Simulation summary

At the DFT (r2SCAN) level, L12 FePt3 (Pm-3m) shows a net magnetic moment μ of 0.00 μB/atom. In experiments on Fe0.25Pt0.75 (alloy, Fm-3m), the saturation moment per atom is 0.94 μB (4.2 K, magnetization).

According to the study of doping limits (r2SCAN+rVV10, against HSE06's band edges), ZnTiN2 (P3m1) has a p-type pinning energy relative to the VBM of 0.83 eV, an E<sub>C</sub> − E<sub>F</sub> at the n-type doping limit of 0.71 eV and a min(n-type doping limit below CBM, p-type doping limit above VBM) of 0.71 eV.